{"formula": "NbCo4Pt", "sg": "F-43m, cubic", "case": "biaxially strained by +3% in the (001) plane", "xc": "GAM", "density of states within about 0.2 eV of the Fermi level [states/eV per atom]": 1.439, "spin polarisation near the Fermi level [%]": -70.77, "largest spin moment on one atom [μB]": 1.723}
{"formula": "LaNiO3", "sg": "R-3c, rhombohedral", "case": "biaxially strained by +1.5% in the (0001) plane", "xc": "r²SCAN", "density of states within about 0.2 eV of the Fermi level [states/eV per atom]": 0.317, "energy relative to the unstrained cell [meV/atom]": 4.972, "mean in-plane stress, positive in tension [GPa]": 4.670}
{"formula": "Zr2S3Se", "sg": "Fmm2, orthorhombic", "case": "at a pressure of 16 GPa", "xc": "HSE06+D3(BJ)", "density of states within about 0.2 eV of the Fermi level [states/eV per atom]": 0.253}
{"formula": "NbGe2O6", "sg": "P-31m, trigonal", "xc": "GGA-PBEsol", "density of states within about 0.2 eV of the Fermi level [states/eV per atom]": 0.329}
{"formula": "Ti5Cu4Al", "sg": "P4/mmm, tetragonal", "xc": "r²SCAN", "density of states within about 0.2 eV of the Fermi level [states/eV per atom]": 1.174}
{"formula": "Co3Mn", "sg": "P-6m2, hexagonal", "case": "keeping the Co3Pt lattice", "xc": "GGA-PBEsol", "density of states within about 0.2 eV of the Fermi level [states/eV per atom]": 1.451, "mean Fermi velocity [10⁵ m/s]": 1.853, "spin polarisation near the Fermi level [%]": -36.96, "largest spin moment on one atom [μB]": 2.873, "orbital moment of the most magnetic element [μB]": -0.004, "experiment": "unstrained Co0.75Mn0.25 (alloy, Fm-3m): ordered moment 0.6 μB (for Co, average moment)"}
{"formula": "Pd6BiAs", "sg": "R-3m", "case": "+0.75% uniaxial strain along [0001]", "xc": "r²SCAN", "density of states within about 0.2 eV of the Fermi level [states/eV per atom]": 0.606, "energy relative to the unstrained cell [meV/atom]": 0.448, "uniaxial stress, positive in tension [GPa]": 1.158}
{"formula": "HfTe2", "sg": "P63mc, hexagonal", "case": "biaxially strained by +0.8% in the (0001) plane", "xc": "WC", "density of states within about 0.2 eV of the Fermi level [states/eV per atom]": 0.269}
{"formula": "VPt2SSe5", "sg": "P3m1", "xc": "r2SCAN+rVV10", "density of states within about 0.2 eV of the Fermi level [states/eV per atom]": 0.347, "spin polarisation near the Fermi level [%]": 62.28, "elastic constant C11 [GPa]": 132.1, "elastic constant C12 [GPa]": 83.09, "elastic constant C13 [GPa]": 30.52, "elastic constant C33 [GPa]": 36.69}
{"formula": "Sn2WSe4Te2", "sg": "P3m1, trigonal", "xc": "DFT-LDA", "density of states within about 0.2 eV of the Fermi level [states/eV per atom]": 0.317}
{"formula": "AsSb", "sg": "Fm-3m, cubic", "xc": "r2SCAN+rVV10", "remark": "doubtful: the k-mesh, or the interpolation on it, may be too coarse", "density of states within about 0.2 eV of the Fermi level [states/eV per atom]": 0.292, "mean Fermi velocity [10⁵ m/s]": 7.564}
{"formula": "VWMoMn", "sg": "P42/mmc, tetragonal", "case": "+1% strain along [001], no Poisson relaxation", "xc": "GGA-PBEsol", "density of states within about 0.2 eV of the Fermi level [states/eV per atom]": 0.496, "energy relative to the unstrained cell [meV/atom]": 2.067, "uniaxial stress, positive in tension [GPa]": 4.951}
{"formula": "Lu2C", "sg": "P-3m1, trigonal", "case": "keeping the Sc2C lattice", "xc": "PBEsol+SOC", "density of states within about 0.2 eV of the Fermi level [states/eV per atom]": 0.765, "mean Fermi velocity [10⁵ m/s]": 2.209}
{"formula": "Cu5Zn4In", "sg": "P4/mmm", "case": "+1.6% uniaxial strain along [110], other dimensions held", "xc": "r²SCAN", "density of states within about 0.2 eV of the Fermi level [states/eV per atom]": 0.224, "energy relative to the unstrained cell [meV/atom]": 2.292, "uniaxial stress, positive in tension [GPa]": 3.346}
{"formula": "WIr4", "sg": "I4/m, tetragonal", "xc": "HSE", "density of states within about 0.2 eV of the Fermi level [states/eV per atom]": 0.627}
{"formula": "TiNb2CrN4", "sg": "R3m, rhombohedral", "xc": "GGA-PBEsol", "density of states within about 0.2 eV of the Fermi level [states/eV per atom]": 0.469, "spin polarisation near the Fermi level [%]": 3.69, "largest spin moment on one atom [μB]": 1.888}
{"formula": "AuGe4", "sg": "Ccce", "case": "+2.4% biaxial strain in the (010) plane, other dimensions held", "xc": "mBEEF", "density of states within about 0.2 eV of the Fermi level [states/eV per atom]": 0.370, "energy relative to the unstrained cell [meV/atom]": 18.23, "mean in-plane stress, positive in tension [GPa]": 3.494}
{"formula": "Pt4MgGa5", "sg": "Cm, monoclinic", "case": "uniaxial [001] strain of +1%", "xc": "HSE", "density of states within about 0.2 eV of the Fermi level [states/eV per atom]": 0.218, "energy relative to the unstrained cell [meV/atom]": 0.762, "uniaxial stress, positive in tension [GPa]": 1.381}
{"formula": "Hf2Mg2C", "sg": "R-3m, rhombohedral", "xc": "HSE", "density of states within about 0.2 eV of the Fermi level [states/eV per atom]": 0.310}
{"formula": "B27-TiB", "case": "biaxially strained by +2.4% in the (010) plane", "xc": "DFT-LDA", "density of states within about 0.2 eV of the Fermi level [states/eV per atom]": 0.551}
{"formula": "TiCrAs", "sg": "P-62m, hexagonal", "xc": "PBEsol+SOC", "density of states within about 0.2 eV of the Fermi level [states/eV per atom]": 0.623}
{"formula": "Mn2CoIn", "sg": "F-43m, cubic", "case": "biaxially strained by +2.4% in the (001) plane", "xc": "rSCAN", "remark": "doubtful", "density of states within about 0.2 eV of the Fermi level [states/eV per atom]": 0.405, "mean Fermi velocity [10⁵ m/s]": 2.963, "spin polarisation near the Fermi level [%]": 36.91, "largest spin moment on one atom [μB]": 3.481}
{"formula": "ScTi2CrO6", "sg": "R3", "xc": "r²SCAN", "remark": "doubtful", "density of states within about 0.2 eV of the Fermi level [states/eV per atom]": 0.249, "spin polarisation near the Fermi level [%]": -86.59, "largest spin moment on one atom [μB]": 2.606}
{"formula": "TaNbN2", "sg": "Imm2, orthorhombic", "xc": "AM05", "density of states within about 0.2 eV of the Fermi level [states/eV per atom]": 0.076}
{"formula": "MoCu3Co2", "sg": "P-6m2, hexagonal", "xc": "PBEsol+SOC", "density of states within about 0.2 eV of the Fermi level [states/eV per atom]": 1.038, "largest spin moment on one atom [μB]": 1.643, "largest orbital moment on one atom, in size [μB]": 0.077}
{"formula": "Mo3Pt3Co2", "sg": "Pmm2", "case": "+4.5% shear strain between [001] and [100]", "xc": "r²SCAN", "density of states within about 0.2 eV of the Fermi level [states/eV per atom]": 0.782, "spin polarisation near the Fermi level [%]": -21.34, "largest spin moment on one atom [μB]": 1.824}
{"formula": "Pb2Sn2AsSb3", "sg": "C2/m, monoclinic", "xc": "GGA-PBEsol", "density of states within about 0.2 eV of the Fermi level [states/eV per atom]": 0.579}
{"formula": "TiRuSi", "sg": "P-62m, hexagonal", "xc": "SCAN", "density of states within about 0.2 eV of the Fermi level [states/eV per atom]": 0.562}
{"formula": "NbW2Se2Te4", "sg": "P3m1, trigonal", "xc": "HSE", "density of states within about 0.2 eV of the Fermi level [states/eV per atom]": 0.356}
{"formula": "RhCu7", "sg": "P-6m2, hexagonal", "case": "at a pressure of 10 GPa", "xc": "TPSS", "density of states within about 0.2 eV of the Fermi level [states/eV per atom]": 0.376}
{"formula": "MnFe2Zn3", "sg": "Cmmm", "xc": "GGA-PBEsol", "density of states within about 0.2 eV of the Fermi level [states/eV per atom]": 0.586, "spin polarisation near the Fermi level [%]": -33.69, "largest spin moment on one atom [μB]": 2.663}
{"formula": "HfTa2Ge2", "sg": "P4/mbm, tetragonal", "case": "uniaxial [110] strain of -2%", "xc": "GGA-PBEsol", "density of states within about 0.2 eV of the Fermi level [states/eV per atom]": 0.259, "energy relative to the unstrained cell [meV/atom]": 5.385, "uniaxial stress, positive in tension [GPa]": -5.241}